* MoS<sub>3</sub> [Imma]: GFN1-xTB (tight binding) electronic density of states near the Fermi level (within about 0.4 eV) 0.563 states/eV per atom
* Hf<sub>2</sub>Ta<sub>3</sub>VC<sub>4</sub> [C2]: DFT (LDA) electronic density of states near the Fermi level (within about 0.4 eV) 0.344 states/eV per atom
* Ca<sub>3</sub>Y<sub>2</sub>ScPt<sub>6</sub> [C2]: DFT (LDA) electronic density of states near the Fermi level (within about 0.4 eV) 0.480 states/eV per atom
* In<sub>4</sub>BiSb<sub>2</sub>Se [I-42m]: GAM electronic density of states near the Fermi level (within about 0.4 eV) 0.290 states/eV per atom
* TiTa<sub>4</sub>NbC<sub>6</sub> [P3m1]: DFT (r2SCAN) electronic density of states near the Fermi level (within about 0.4 eV) 0.305 states/eV per atom
* Mg<sub>2</sub>AlB<sub>6</sub> [R-3m]: DFT (r2SCAN) electronic density of states near the Fermi level (within about 0.4 eV) 0.158 states/eV per atom, G<sub>Hill</sub> 133.2 GPa, Hill Young's modulus E<sub>H</sub> 317.6 GPa, highest Γ-point phonon frequency of the simulation cell 834.1 cm-1, E<sub>mix</sub> (ref. AlB<sub>2</sub> and MgB<sub>2</sub>, both P6/mmm) -28.99 meV per atom, Poisson's ratio from the Hill-averaged bulk and shear moduli 0.193
* Ag<sub>3</sub>O<sub>2</sub> [R-3m]: SCAN+rVV10 electronic density of states near the Fermi level (within about 0.4 eV) 0.526 states/eV per atom
* Mg<sub>2</sub>SnPb<sub>3</sub>As<sub>4</sub> [Pm]: optB88-vdW electronic density of states near the Fermi level (within about 0.4 eV) 0.246 states/eV per atom
* AlB2-type MnB<sub>2</sub> [P6/mmm], [0001]–[11-20] shear strain: +3.38%: optB88-vdW electronic density of states near the Fermi level (within about 0.4 eV) 0.285 states/eV per atom, largest on-site spin moment 2.273 μ_B, ΔE vs. the undeformed cell 3.395 meV per atom, shear stress 4.199 GPa; vs measured: unstrained MnB2 (P6/mmm): ordered moment 2.6 μB (for Mn, by neutron diffraction)
* SrPdSb [Cmcm]: optB88-vdW (remark: doubtful) electronic density of states near the Fermi level (within about 0.4 eV) 0.735 states/eV per atom
* Sn<sub>2</sub>PbSi [I-42d]: DFT (r2SCAN) electronic density of states near the Fermi level (within about 0.4 eV) 0.082 states/eV per atom
* MoWIrNi [Fmmm]: DFT (r2SCAN) electronic density of states near the Fermi level (within about 0.4 eV) 0.683 states/eV per atom, highest Γ-point phonon frequency of the simulation cell 244.0 cm-1, E<sub>mix</sub> (ref. Mo<sub>2</sub>IrNi and W<sub>2</sub>IrNi, both Pmmm) -2.479 meV per atom
* Sc<sub>6</sub>OsRu<sub>3</sub>Au<sub>2</sub> [I4mm]: r2SCAN+SOC electronic density of states near the Fermi level (within about 0.4 eV) 0.392 states/eV per atom, E<sub>mix</sub> (ref. Sc<sub>3</sub>Ru<sub>2</sub>Au and Sc<sub>3</sub>Os<sub>2</sub>Au, both P4/mmm) -1.474 meV per atom
* TaTiVCu [Ama2]: HSE03 electronic density of states near the Fermi level (within about 0.4 eV) 0.754 states/eV per atom, highest Γ-point phonon frequency of the simulation cell 350.5 cm-1
* CsCl-type CoAl: DFT (PBEsol) electronic density of states near the Fermi level (within about 0.4 eV) 0.503 states/eV per atom
* CaPtBi<sub>2</sub> [P-6m2]: DFT (PBEsol) electronic density of states near the Fermi level (within about 0.4 eV) 0.567 states/eV per atom, highest Γ-point phonon frequency of the simulation cell 140.8 cm-1
* CaZn<sub>2</sub>AlGa [F222]: HSE12 electronic density of states near the Fermi level (within about 0.4 eV) 0.273 states/eV per atom, E<sub>mix</sub> (ref. CaZn<sub>2</sub>Al<sub>2</sub> and CaZn<sub>2</sub>Ga<sub>2</sub>, both I4/mmm) -2.500 meV per atom
* Nb<sub>2</sub>W [C2/m]: DFT (PBEsol) electronic density of states near the Fermi level (within about 0.4 eV) 0.938 states/eV per atom
* BaCu<sub>2</sub>Ga [C2/m]: rMS-RPBEl (remark: doubtful) electronic density of states near the Fermi level (within about 0.4 eV) 0.586 states/eV per atom
* Pt<sub>3</sub>Cd [R-3m]: DFT (PBEsol) electronic density of states near the Fermi level (within about 0.4 eV) 0.819 states/eV per atom, highest Γ-point phonon frequency of the simulation cell 194.1 cm-1
* cubic VN: DFT (PBEsol) electronic density of states near the Fermi level (within about 0.4 eV) 0.830 states/eV per atom, highest Γ-point phonon frequency of the simulation cell 532.1 cm-1
* ZrSnPt<sub>3</sub>Se<sub>10</sub> [P3m1]: vdW-DF3-opt1 electronic density of states near the Fermi level (within about 0.4 eV) 0.216 states/eV per atom
* Ca<sub>4</sub>SnP [P4/mmm]: MN15-L electronic density of states near the Fermi level (within about 0.4 eV) 0.400 states/eV per atom
* Ti6Co4CuAg [I4/mmm]: rVV10 electronic density of states near the Fermi level (within about 0.4 eV) 1.172 states/eV per atom, spin polarization ratio near the Fermi energy 19.85 %, largest on-site spin moment 0.806 μ_B
* Zr<sub>3</sub>PtSe<sub>8</sub> [P-3m1], under an applied pressure of 3 GPa: optB86b-vdW electronic density of states near the Fermi level (within about 0.4 eV) 0.200 states/eV per atom
* HfTa<sub>3</sub>Pd<sub>2</sub>Sb<sub>6</sub> [Fmm2]: DFT (r2SCAN) electronic density of states near the Fermi level (within about 0.4 eV) 0.554 states/eV per atom, highest Γ-point phonon frequency of the simulation cell 211.9 cm-1, E<sub>mix</sub> (ref. Ta<sub>2</sub>PdSb<sub>3</sub> and Hf<sub>2</sub>PdSb<sub>3</sub>, both P-4m2) 7.385 meV per atom
* TiMo<sub>3</sub> [Immm]: BEEF-vdW electronic density of states near the Fermi level (within about 0.4 eV) 0.732 states/eV per atom
* Pt<sub>4</sub>AgCu<sub>5</sub> [Pmmm]: revTPSS electronic density of states near the Fermi level (within about 0.4 eV) 0.812 states/eV per atom
* Sc<sub>4</sub>InAl [Amm2]: LAK electronic density of states near the Fermi level (within about 0.4 eV) 1.027 states/eV per atom
* Pd<sub>3</sub>Ge [I4/mcm]: DFT (r2SCAN) electronic density of states near the Fermi level (within about 0.4 eV) 0.305 states/eV per atom
* CuPt [Pmma]: TM electronic density of states near the Fermi level (within about 0.4 eV) 1.016 states/eV per atom
* Ta<sub>3</sub>AlC<sub>2</sub> MAX phase: optB88-vdW electronic density of states near the Fermi level (within about 0.4 eV) 0.196 states/eV per atom